Calculated properties

Within GGA-PBEsol, antifluorite dirubidium telluride [Fm-3m] is found to have a density of 3.309 g/cm³, a mean distance to the nearest neighbour of 3.651 Å, a lattice constant a of 8.431 Å and a mean distance from the Rb site to its 4 nearest neighbours of 3.651 Å. When it is measured, a = 8.49 Å (powder). When Rb2Te (phase not stated) is measured, the density is 3.62 g/cm³ (pycnometric).
hexagonal close-packed zinc metal was studied in GGA-PBEsol, where its density equals 7.552 g/cm³, its mean distance to the nearest neighbour equals 2.584 Å, its lattice constant a equals 2.584 Å, its lattice constant c equals 4.971 Å and its mean distance from the Zn site to its 12 nearest neighbours equals 2.742 Å. Measurements on it find a density of 7.1 g/cm³ (hcp, 298 K) and a = 2.665, c = 4.947 Å (hcp, 298 K).